Calculated properties

At the PET-MAD-S 1.6 (machine-learned potential) level, BeCu2SnSeS3 (No. 1) (remark: without LO-TO splitting) shows a highest Γ-point phonon frequency of 505 1/cm. At the DFT (PBEsol) level, MgZrO3 (No. 161) (remark: without LO-TO splitting) shows a highest Γ-point phonon frequency of 731 1/cm. According to rVV10, Bi3InS6 (No. 160) (biaxially strained by +3% in the (0001) plane) (remark: without LO-TO splitting) has a highest Γ-point phonon frequency of 240 1/cm. According to DFT (PBEsol), Ag2GaBO4 (No. 82) (biaxially strained by +0.75% in the (001) plane) (remark: without LO-TO splitting) has a highest Γ-point phonon frequency of 853 1/cm. At the HISS level, Sr2MgAl (No. 99) (remark: without LO-TO splitting) shows a highest Γ-point phonon frequency of 208 1/cm. According to DFT (r2SCAN), MgCd4Hg3S8 (No. 156) (remark: without LO-TO splitting) has a highest Γ-point phonon frequency of 363 1/cm. According to r2SCAN+rVV10, Mg2CdZnO4 (No. 47) (remark: without LO-TO splitting) has a highest Γ-point phonon frequency of 576 1/cm. At the DFT (r2SCAN) level, CdRhNiHg (F-43m) (remark: without LO-TO splitting) shows a highest Γ-point phonon frequency of 186 1/cm. At the DFT (PBEsol) level, YMoN3 (No. 40) (biaxially strained by -0.75% in the (010) plane) (remark: without LO-TO splitting) shows a highest Γ-point phonon frequency of 919 1/cm. At the hybrid DFT (HSE06) level, L12 Mn3Ge (No. 221) (remark: doubtful; without LO-TO splitting) shows a highest Γ-point phonon frequency of 225 1/cm. According to DFT (r2SCAN), K2HfH6 (No. 189) (biaxially strained by +1% in the (0001) plane) (remark: without LO-TO splitting) has a highest Γ-point phonon frequency of 1407 1/cm. At the SevenNet-l3i5 (machine-learned potential) level, GdScO3 (Pnma) (remark: without LO-TO splitting) shows a highest Γ-point phonon frequency of 634 1/cm. Measurements on it find a highest zone-centre phonon of 669 cm⁻¹ (single crystal, polarized Raman scattering at room temperature).